Computed values

InAlMgO₄ (space group R3m, no. 160) | DFT-LDA | conduction-band effective mass: 0.30 mₑ
MgZnPt6O8 (space group Pm-3) | DFT (PBE) | volumetric mass density: 11.94 g/cm^3 | ⟨d_NN⟩: 2.110 angstrom | unit-cell edge length a: 5.779 angstrom | mean Zn-site bond distance (CN = 8): 2.712 angstrom
MgScGaO4 (space group R3m), +3% biaxial strain in the (0001) plane | DFT (r2SCAN) | out-of-plane strain normal to (0001): -2.750 %
ordered Si₀.₅Ge₀.₅ (space group P3m1, no. 156) | SCAN | volume: 21.3 A^3/atom
InBaH₃ (space group Pm3̄m, no. 221), fixed LiBaH₃ cell | vdW-DF-cx | DOS near E_F (about ±0.2 eV): 0.396 states/eV per atom
ordered HgTe₀.₅S₀.₅ (space group P4/mmm, no. 123), at 1 GPa | WC | DOS near E_F (about ±0.2 eV): 0.419 states/eV per atom | ⟨v_F⟩: 6.685 10⁵ m/s
sodium metaphosphate (space group R3̄c, no. 167), biaxially strained by +3% in the (0001) plane | SevenNet-0 (machine-learned potential) | volume: 15.1 A^3/atom; vs observed: unstrained NaPO3 (P21/c): volume 13.00 Å³/atom (diffraction)
NaLi₂V₆O₁₂ (space group P3̄, no. 147) | PBE+U | unit-cell edge length a: 9.255 angstrom | c-axis lattice parameter: 2.889 angstrom
CdSc₂O₄ (space group Fd3̄m, no. 227), fixed CdGa₂O₄ cell | DFT (PBEsol) | ⟨d_NN⟩: 2.049 angstrom | mean Sc-site bond distance (CN = 6): 2.043 angstrom
MnZn₇O₈ (space group P3m1, no. 156) | PBE+U | magnetic moment: 0.31 μB per atom
Ga₃Ge (space group C2/m, no. 12) | DFT-LDA | volume: 17.7 A^3/atom
Ga₅P₂As₂Sb (space group R3m, no. 160), biaxially strained by +3% in the (0001) plane | DFT (PBE) | unit-cell edge length a: 4.184 angstrom | c-axis lattice parameter: 49.25 angstrom | volumetric mass density: 4.552 g/cm^3 | ⟨d_NN⟩: 2.464 angstrom | minimum first-shell coordination distance d_min of As: 2.489 angstrom | longest As bond length in the first coordination shell: 2.540 angstrom
ordered Ge₀.₁Si₀.₉ (space group R3m, no. 160) | SevenNet-0 (machine-learned potential) (remark: without LO-TO splitting) | top zone-centre optical mode: 411 1/cm
TaW (space group Cmmm), +3% uniaxial strain along [100] | DFT (PBEsol) | DOS near E_F (about ±0.2 eV): 0.701 states/eV per atom | ⟨v_F⟩: 6.674 10⁵ m/s | strain energy per atom: 10.73 meV/atom | tension-positive uniaxial stress: 7.338 GPa
TaGe (space group F4̄3m, no. 216) | DFT (PBEsol) | volumetric mass density: 8.730 g/cm^3 | ⟨d_NN⟩: 2.502 angstrom | unit-cell edge length a: 5.778 angstrom | mean Ta-site bond distance (CN = 4): 2.502 angstrom
In5PAs4 (space group Cm), -3% biaxial strain in the (001) plane | DFT (r2SCAN) | strain energy per atom: 16.30 meV/atom | ⟨σ_∥⟩ (tension positive): -3.169 GPa
CoZnO₂ (space group Cm, no. 8), biaxially strained by -1% in the (001) plane | rigid-ion Morse (force field) | volume: 11.7 A^3/atom
CoPdNi₂Si₂Ge₂ (space group Pm, no. 6) | DFT (PBEsol) | enthalpy of formation: -0.47 eV per atom
zirconium germanate (space group I4̄m2, no. 119), at 8 GPa | DFT (PBEsol) (remark: doubtful) | hole effective mass (harmonic mean over directions): 4.445 mₑ
ilmenite-type zinc metagermanate | DFT (PBEsol) | volume: 9.9 A^3/atom
GePbCSn (space group R3m, no. 160) | DFT (PBEsol) | enthalpy of formation: 0.74 eV per atom
MgSnO₂ (space group Imma, no. 74) | DFT-LDA | computed E_g: 1.57 eV
Ag₃Fe₃CrO₈ (space group C2/m, no. 12) | PBE+U | largest single-site spin moment (m_max): 4.240 μB
CuMnS₂ (space group R3̄m, no. 166) | DFT-LDA (remark: not the ground state) | DOS near E_F (about ±0.2 eV): 0.378 states/eV per atom | ⟨v_F⟩: 4.757 10⁵ m/s | spin polarisation of the electronic states near the Fermi level: 48.80 % | largest single-site spin moment (m_max): 3.666 μB